Simulation summary

crystal; symmetry; system; experiment; method; remark; result
titanium orthosilicate; Cmmm, #65; -; -; QSGW; -; calculated minimum direct energy gap 3.857 eV
In₂F₃; C2/m, #12; (001) plane strained biaxially by +0.75%; -; HSE; -; "calculated minimum direct energy gap 2.920 eV; strain energy 0.239 meV/atom; average in-plane stress (tensile positive) 0.391 GPa"
SiSeS; Pccm; -; -; DSH; -; calculated minimum direct energy gap 4.390 eV
RbTaP₂O₈; C2/m, #12; -; -; GGA-PBEsol; -; calculated minimum direct energy gap 3.516 eV
Cs2LiNF6; Fm-3m; at 6 GPa; -; r2SCANh; -; calculated minimum direct energy gap 4.192 eV
MgCd₄Zn₃S₈; P3m1, #156; uniaxial [0001] strain of +1.6%; -; GAM; -; calculated minimum direct energy gap 1.670 eV
C₄H₅BrN₂O; P-1, #2; external pressure of 4 GPa; -; MGGAC; -; calculated minimum direct energy gap 3.927 eV
wurtzite zinc sulphide; -; -; band gap = 3.89 eV (2H); HSE; -; "calculated minimum direct energy gap 3.349 eV; energy per atom referenced to the P3m1 structure 0.96 meV/atom"
BaMgPF; P4/nmm, #129; -; -; DD-PBE0; -; calculated minimum direct energy gap 2.742 eV
ZrMnIrGe; F-43m; -; -; r²SCAN; -; calculated minimum direct energy gap 0.833 eV
KAsHf₂O₆; Amm2, #38; external pressure of 3 GPa; -; PBE0@PBE; -; calculated minimum direct energy gap 6.045 eV
MgZn₅S₆; C222, #21; -; -; r2SCANh; -; calculated minimum direct energy gap 3.587 eV
CdAlF5; Immm; -; -; HSE12; -; calculated minimum direct energy gap 7.771 eV
CaAg2GeS3Se; P21; -; -; HSE; -; calculated minimum direct energy gap 2.354 eV
scrutinyite-type tin dioxide; -; (100) biaxial strain, ε∥ = -4.5%, ε⊥ = 0; SnO2 (Pbcn): band gap = 3.74 eV (film, optical transmission); SCAN; -; calculated minimum direct energy gap 2.913 eV
4BS (Pb₅SO₈); -; (001) plane strained biaxially by +2%; -; GW (G₀W₀@PBE); -; calculated minimum direct energy gap 3.182 eV
K₂TeBr₄I₂; C2/m, #12; (010) plane strained biaxially by -1%; -; GGA-PBEsol; -; calculated minimum direct energy gap 2.057 eV
Ba₃In₂O₆; I4/mmm, #139; -; -; HSE; -; calculated minimum direct energy gap 2.817 eV
Sb₂SSeTe; C2/m, #12; (100) biaxial strain, ε∥ = -3%, ε⊥ = 0; -; vdW-DF2; doubtful: the gap is so narrow that the bands may be crossed or inverted; calculated minimum direct energy gap 0.038 eV
Cu₂GaAlSe₄; Aem2, #39; (001) plane strained biaxially by +2.4%; -; LC-ωPBE; -; calculated minimum direct energy gap 5.515 eV
La₃CuTiSe₇; P6₃, #173; -; -; HSE; -; calculated minimum direct energy gap 2.324 eV
potassium fluorozirconate; P-62m, #189; -; -; HSE; -; calculated minimum direct energy gap 9.071 eV
indium nitride; R3m, #160; -; InN (P63mc): band gap = 0.7 eV (300 K, direct); HSE; -; calculated minimum direct energy gap 0.538 eV
CuZnScO3; P3m1; -; -; HSE06+D3(BJ); -; calculated minimum direct energy gap 2.108 eV
C₆H₁₂Te₂; P-1, #2; lattice parameters set to C₆H₁₂Se₂ values; -; r2SCAN+D3(BJ); -; calculated minimum direct energy gap 1.342 eV
brookite titanium dioxide; -; -; band gap = 3.2 eV (brookite, direct); LDA; -; calculated minimum direct energy gap 2.176 eV
silver aluminium selenide; P-4m2, #115; (001) biaxial strain, ε∥ = +3%, ε⊥ = 0; unstrained AgAlSe2 (chalcopyrite, I-42d): band gap = 2.55 eV; WC; -; calculated minimum direct energy gap 0.477 eV
C₁₆H₁₂N₈Se₂; P-1, #2; external pressure of 3 GPa; -; mBJ; -; calculated minimum direct energy gap 2.338 eV
Mg2AgF5; Cmcm; -2% biaxial strain in the (001) plane; -; HSE; -; "calculated minimum direct energy gap 4.339 eV; strain energy 4.192 meV/atom; average in-plane stress (tensile positive) -2.704 GPa"
AuIn3As2S2; P-4m2; on the lattice of AgIn3As2S2; -; TPSSh; doubtful: the run may have ended in a false, metastable or unconverged electronic or spin state; calculated minimum direct energy gap 0.290 eV
ScAgSe₂; P-3m1, #164; (10-10) plane strained biaxially by +2.25%; -; AM05; -; calculated minimum direct energy gap 1.122 eV
Ba₂SnWS₆; Pmn2₁, #31; -; -; M05-2X; -; calculated minimum direct energy gap 2.964 eV